Calculated properties

Task: estimate the r2SCAN+rVV10 result for C8H24N6NiO4 (P-1).
Answer: formation energy per atom -0.28 eV/atom

Task: estimate the HSE06 result for BiSO (I4/mmm, tetragonal) (remark: doubtful: it includes the strain energy of another functional's geometry).
Answer: formation energy per atom -0.76 eV/atom

Q: What does PET-OMAD-S (machine-learned potential) give for NbWAl6 (Cmmm)?
A: The min. optical phonon freq. at Γ (imag. as negative) is -58.58 cm⁻¹.

Task: estimate the MACE-MPA-0 (machine-learned potential) result for Ba2PdS (R-3m, rhombohedral) (lattice fixed to that of Ba2PdSe).
Answer: G_H 15.09 GPa, Young's modulus (Voigt–Reuss–Hill average) 38.16 GPa, C11 48.56 GPa, C12 17.18 GPa, C13 16.77 GPa and C33 44.37 GPa

When BaSnO3 (perovskite, Pm-3m) is measured, the band gap is 3.1 eV.
Task: estimate the HSE06 result for barium tin oxide (BaSnO3) (P21/m, monoclinic).
Answer: calculated band gap 4.24 eV

Q: What does HSE06 give for Pt2Fe5Pd3 (P2/m, monoclinic) (remark: doubtful: the run may have ended in a false, metastable or unconverged electronic or spin state)?
A: The electronic density of states near the Fermi level (within about 0.2 eV) is 0.282 states/eV per atom and the degree of spin polarisation around E_F is -37.90 %.

Q: What does PBEsol give for W2CoPt2Ni (P4mm, tetragonal) (lattice fixed to that of Fe2CoPt2Ni)?
A: The C13 is 352.1 GPa, the C33 is 516.8 GPa, the C44 is 261.5 GPa, the maximum local spin moment is 1.580 μ_B, the Poisson's ratio ν_H in the Hill approximation is 0.314 and the speed of sound (longitudinal, polycrystalline) is 5.839 km s⁻¹.

Q: What does MEAM (force field) give for Pt3Al (Pm-3m) (-1% biaxial strain in the (111) plane)?
A: The mean atomic volume is 14.4 Å³/atom.

Q: What does PET-OMAD-S (machine-learned potential) give for InBPAs (R3m, rhombohedral) (remark: without LO-TO splitting)?
A: The ω_max(Γ) is 791 cm⁻¹.

Task: estimate the PBEsol result for ScPb2TaO6 (P4/mmm, tetragonal) (remark: doubtful).
Answer: conduction-band effective mass 0.44 m_0

Task: estimate the rVV10 result for C8H24Ga2N2 (P21/c, monoclinic).
Answer: calculated band gap 4.64 eV

Task: estimate the HSE06 result for ordered InP0.5Sb0.5 (Pmc21, orthorhombic).
Answer: calculated band gap 0.48 eV

Task: estimate the revTPSS result for Al5InP2As4 (P3m1).
Answer: strong optical absorption onset E_onset at 10 μm⁻¹ 2.742 eV, power reflection coefficient at 589 nm 31.24 %, index of refraction at 589 nm 3.532, extinction coefficient k at 589 nm 0.085, index of refraction at 193 nm 1.245 and extinction coefficient k at 193 nm 2.677

Q: What does PET-OMat-S (machine-learned potential) give for HfRhP (Pnma, orthorhombic)?
A: The bulk modulus K is 206 GPa.

Task: estimate the r2SCAN result for Cu6Se (R-3m, rhombohedral).
Answer: formation energy per atom 0.10 eV/atom

Q: What does HSE06 give for Ir2PtPd (P4/mmm, tetragonal) (lattice fixed to that of Ir2PtNi)?
A: The calculated band gap is 0.00 eV.

Task: estimate the LDA+SOC result for MgLa4Ag2Zn (R-3m, rhombohedral) (-0.5% [0001] uniaxial strain).
Answer: electronic density of states near the Fermi level (within about 0.2 eV) 1.171 states/eV per atom

Task: estimate the HSE06 result for WRu8 (I4/mmm, tetragonal).
Answer: C33 516.4 GPa, C44 245.7 GPa, Poisson's ratio ν_H in the Hill approximation 0.280, speed of sound (longitudinal, polycrystalline) 6.643 km s⁻¹, transverse sound velocity v_t of the polycrystalline aggregate 3.672 km s⁻¹ and θ_D from elastic constants 510.9 K

When unstrained C4H10N2O4 (P212121) is measured, the optical gap is 5.1 eV (single crystal, UV-vis absorbance and diffuse reflectance edge).
Q: What does DD-RSH-CAM give for C4H10N2O4 (P212121, orthorhombic) (under biaxial strain of -1.5% in the (001) plane, other dimensions fixed)?
A: The calculated lowest direct bandgap is 9.719 eV.

Q: What does mBJ give for BaSrBi4O12 (C2/m) (+1.6% biaxial strain in the (001) plane, other dimensions held)?
A: The calculated lowest direct bandgap is 2.407 eV.

Task: estimate the MACE-MPA-0 (machine-learned potential) result for Ca2HfSc3Ir4 (C222, orthorhombic).
Answer: formation energy per atom -0.72 eV/atom

Q: What does r2SCAN+rVV10 give for VCu6In (P4/mmm) (on the lattice of VPd6In)?
A: The magnetic moment is 0.32 Bohr magnetons per atom.

Task: estimate the rev-vdW-DF2 result for HfPtTe4 (P2/m, monoclinic) (lattice fixed to that of TiPtTe4).
Answer: calculated band gap 0.00 eV

Task: estimate the r2SCAN+rVV10 result for Sn2Pb13Si (P3m1).
Answer: electronic density of states near the Fermi level (within about 0.4 eV) 0.290 states/eV per atom